Compound	Space group	Case	Method	Result	expt.
MoBr6	P-31m	at 1.5 GPa	r2SCAN+D3(BJ)	unit-cell parameter a 6.194 angstrom; c lattice constant 5.674 angstrom; mass density 5.067 g/cm3; nearest-neighbor distance averaged over all atoms 2.455 angstrom; shortest bond length from Br to its first coordination sphere 2.455 angstrom; longest Br–neighbour distance in the first coordination sphere 2.455 angstrom	-
HfZr2TiN4	Pmm2	-	r²SCAN	unit-cell parameter a 3.177 angstrom; lattice parameter b 4.503 angstrom; c lattice constant 6.359 angstrom; mass density 8.486 g/cm3; nearest-neighbor distance averaged over all atoms 2.214 angstrom	-
2H-YCuO2	P63/mmc	-	GGA-PBEsol	unit-cell parameter a 3.512 angstrom; c lattice constant 11.29 angstrom; mass density 5.082 g/cm3; nearest-neighbor distance averaged over all atoms 1.921 angstrom; average bond length from Y to its 6 closest atoms 2.268 angstrom	a = 3.522, c = 11.42 Å (powder)
CaTiNi2	P4/mmm	-	r²SCAN	unit-cell parameter a 3.091 angstrom; c lattice constant 6.811 angstrom; mass density 5.240 g/cm3; nearest-neighbor distance averaged over all atoms 2.659 angstrom	-
TaAsP	P-1	-	r²SCAN	unit-cell parameter a 3.341 angstrom; lattice parameter b 4.841 angstrom; c lattice constant 7.002 angstrom; mass density 9.299 g/cm3; nearest-neighbor distance averaged over all atoms 2.540 angstrom; average bond length from Ta to its 11 closest atoms 2.798 angstrom	-
TaNb3B4	Cm	-	r²SCAN	unit-cell parameter a 6.586 angstrom; lattice parameter b 6.327 angstrom; c lattice constant 4.665 angstrom; mass density 9.183 g/cm3; nearest-neighbor distance averaged over all atoms 2.144 angstrom; conventional unit-cell parameter β 110.7 deg	-
LiCaCl3	R3c	-	r²SCAN	unit-cell parameter a 6.669 angstrom; c lattice constant 18.19 angstrom; mass density 2.180 g/cm3; nearest-neighbor distance averaged over all atoms 2.535 angstrom; average bond length from Cl to its 4 closest atoms 2.683 angstrom	-
BeS	P42/mnm	-	r²SCAN	unit-cell parameter a 5.912 angstrom; c lattice constant 3.463 angstrom; mass density 2.254 g/cm3; nearest-neighbor distance averaged over all atoms 2.088 angstrom; shortest bond length from S to its first coordination sphere 2.088 angstrom; longest S–neighbour distance in the first coordination sphere 2.135 angstrom	BeS (ZnS type, F-43m): density = 2.36 g/cm³
IrRh2	Immm	-	r²SCAN	unit-cell parameter a 2.697 angstrom; lattice parameter b 3.816 angstrom; c lattice constant 8.080 angstrom; mass density 15.89 g/cm3; nearest-neighbor distance averaged over all atoms 2.673 angstrom	-
Ta3AlC2 MAX phase	-	at 4 GPa	r²SCAN	unit-cell parameter a 3.071 angstrom; c lattice constant 19.09 angstrom; mass density 12.65 g/cm3; nearest-neighbor distance averaged over all atoms 2.290 angstrom; shortest bond length from C to its first coordination sphere 2.178 angstrom; longest C–neighbour distance in the first coordination sphere 2.202 angstrom	Ta3AlC2 (MAX phase, P63/mmc) at ambient pressure: a = 3.09, c = 19.15 Å; Ta3AlC2 (P63/mmc) at ambient pressure: density = 12.2 g/cm³ (theoretical density from lattice parameters)
CdAs2	I4122	-0.8% uniaxial strain along [001]	HSE	unit-cell parameter a 8.085 angstrom; c lattice constant 4.670 angstrom; mass density 5.706 g/cm3; nearest-neighbor distance averaged over all atoms 2.530 angstrom; shortest bond length from Cd to its first coordination sphere 2.723 angstrom; longest Cd–neighbour distance in the first coordination sphere 2.723 angstrom	unstrained CdAs2 (I4122): a = 7.954, c = 4.678 Å; unstrained CdAs2 (tetragonal, I4122): density = 5.88 g/cm³
CdHg3Te4	Amm2	-	r²SCAN	unit-cell parameter a 4.651 angstrom; lattice parameter b 9.294 angstrom; c lattice constant 13.12 angstrom; mass density 7.169 g/cm3; nearest-neighbor distance averaged over all atoms 2.843 angstrom	-
BaCa2SeO6	R-3	+2% biaxial strain in the (0001) plane	r²SCAN	unit-cell parameter a 6.100 angstrom; c lattice constant 13.64 angstrom; mass density 4.447 g/cm3; nearest-neighbor distance averaged over all atoms 2.024 angstrom; shortest bond length from Se to its first coordination sphere 1.828 angstrom; longest Se–neighbour distance in the first coordination sphere 1.828 angstrom	-
Hg3ZnSeTe3	R3m	-	r²SCAN	unit-cell parameter a 4.497 angstrom; c lattice constant 44.15 angstrom; mass density 7.272 g/cm3; nearest-neighbor distance averaged over all atoms 2.709 angstrom	-
Mg3CdO4	Cmmm	-	r²SCAN	unit-cell parameter a 6.186 angstrom; lattice parameter b 8.718 angstrom; c lattice constant 3.068 angstrom; mass density 5.004 g/cm3; nearest-neighbor distance averaged over all atoms 2.131 angstrom	-
Ca2NI	P63/mmc	at 0.5 GPa	r²SCAN	unit-cell parameter a 3.795 angstrom; c lattice constant 14.46 angstrom; mass density 4.071 g/cm3; nearest-neighbor distance averaged over all atoms 2.687 angstrom; shortest bond length from I to its first coordination sphere 3.268 angstrom; longest I–neighbour distance in the first coordination sphere 3.268 angstrom	-
Cr2Mn3Al	P4/mmm	at 20 GPa	r²SCAN	unit-cell parameter a 2.748 angstrom; c lattice constant 8.319 angstrom; mass density 7.817 g/cm3; nearest-neighbor distance averaged over all atoms 2.347 angstrom; shortest bond length from Al to its first coordination sphere 2.461 angstrom; longest Al–neighbour distance in the first coordination sphere 2.751 angstrom	-
GeSn4C	Cm	-	r²SCAN	unit-cell parameter a 13.77 angstrom; lattice parameter b 4.132 angstrom; c lattice constant 5.988 angstrom; mass density 6.016 g/cm3; nearest-neighbor distance averaged over all atoms 2.306 angstrom; conventional unit-cell parameter β 115.0 deg	-
NaCaAt3	P63/mmc	at 3 GPa	r²SCAN	unit-cell parameter a 8.164 angstrom; c lattice constant 7.047 angstrom; mass density 5.659 g/cm3; nearest-neighbor distance averaged over all atoms 3.292 angstrom; shortest bond length from At to its first coordination sphere 3.093 angstrom; longest At–neighbour distance in the first coordination sphere 3.093 angstrom	-
Pd3Si2	R-3m	-2.4% biaxial strain in the (0001) plane	r²SCAN	unit-cell parameter a 2.819 angstrom; c lattice constant 30.20 angstrom; mass density 8.996 g/cm3; nearest-neighbor distance averaged over all atoms 2.476 angstrom; shortest bond length from Pd to its first coordination sphere 2.450 angstrom; longest Pd–neighbour distance in the first coordination sphere 2.819 angstrom	-
Y2In2AlN5	R-3m	-	r²SCAN	unit-cell parameter a 3.310 angstrom; c lattice constant 39.66 angstrom; mass density 6.677 g/cm3; nearest-neighbor distance averaged over all atoms 2.304 angstrom; shortest bond length from Al to its first coordination sphere 2.211 angstrom; longest Al–neighbour distance in the first coordination sphere 2.211 angstrom	-
CsHSe	R3m	-	GGA-PBEsol	unit-cell parameter a 5.604 angstrom; c lattice constant 10.67 angstrom; mass density 3.653 g/cm3; nearest-neighbor distance averaged over all atoms 2.074 angstrom	-
C6N4	P21/c	at 0.5 GPa	r2SCAN+D3(BJ)	unit-cell parameter a 6.814 angstrom; lattice parameter b 5.947 angstrom; c lattice constant 9.321 angstrom; mass density 1.474 g/cm3; nearest-neighbor distance averaged over all atoms 1.195 angstrom; shortest bond length from C to its first coordination sphere 1.153 angstrom	C6N4 (P21/c): b = 6.21 Å (295 K, X-ray diffraction, on the paper's own axes)
CaPdAlSi2	I-4m2	-	r²SCAN	unit-cell parameter a 4.082 angstrom; c lattice constant 10.53 angstrom; mass density 4.347 g/cm3; nearest-neighbor distance averaged over all atoms 2.566 angstrom	-
Ga4P3Sb	R3m	-	r²SCAN	unit-cell parameter a 3.973 angstrom; c lattice constant 39.08 angstrom; mass density 4.604 g/cm3; nearest-neighbor distance averaged over all atoms 2.388 angstrom	-
CsNaCdS2	I-4m2	-	r²SCAN	unit-cell parameter a 4.427 angstrom; c lattice constant 14.34 angstrom; mass density 3.929 g/cm3; nearest-neighbor distance averaged over all atoms 2.874 angstrom	-
Zr3TiN2	Amm2	-	r²SCAN	unit-cell parameter a 3.237 angstrom; lattice parameter b 7.665 angstrom; c lattice constant 7.333 angstrom; mass density 6.381 g/cm3; nearest-neighbor distance averaged over all atoms 2.183 angstrom	-
GaB2P3	P3m1	-	r²SCAN	unit-cell parameter a 3.411 angstrom; c lattice constant 8.523 angstrom; mass density 3.563 g/cm3; nearest-neighbor distance averaged over all atoms 2.022 angstrom; shortest bond length from Ga to its first coordination sphere 2.218 angstrom; longest Ga–neighbour distance in the first coordination sphere 2.332 angstrom	-
TeCl3	Cm	at 4 GPa	HSE06+D3	unit-cell parameter a 6.032 angstrom; lattice parameter b 10.93 angstrom; c lattice constant 6.417 angstrom; mass density 3.874 g/cm3; nearest-neighbor distance averaged over all atoms 2.439 angstrom; shortest bond length from Cl to its first coordination sphere 2.368 angstrom	-
CsLiTeCl6	P312	at 8 GPa	r²SCAN	unit-cell parameter a 6.449 angstrom; c lattice constant 6.151 angstrom; mass density 3.599 g/cm3; nearest-neighbor distance averaged over all atoms 2.500 angstrom; shortest bond length from Cs to its first coordination sphere 3.116 angstrom; longest Cs–neighbour distance in the first coordination sphere 3.116 angstrom	-
GaAuBi2	R3m	at 1.5 GPa	r²SCAN	unit-cell parameter a 4.347 angstrom; c lattice constant 22.81 angstrom; mass density 9.138 g/cm3; nearest-neighbor distance averaged over all atoms 2.718 angstrom; shortest bond length from Au to its first coordination sphere 2.757 angstrom; longest Au–neighbour distance in the first coordination sphere 2.758 angstrom	-
AuCN	P6mm	-	HSE06+D3	unit-cell parameter a 3.550 angstrom; c lattice constant 5.070 angstrom; mass density 6.691 g/cm3; nearest-neighbor distance averaged over all atoms 1.414 angstrom	a = 3.41, c = 5.1 Å, density = 7.14 g/cm³ (293 K)